quartz (SiO$_{2}$) (P3$_{1}$21, trigonal) (P = 20 GPa) was studied in DFT-PBEsol, where its theoretical smallest direct gap equals 6.598 eV. Experiment gives SiO2 (P42/mnm) at ambient pressure an optical gap of 8.75 eV (single crystal, 290 K, optical absorption threshold).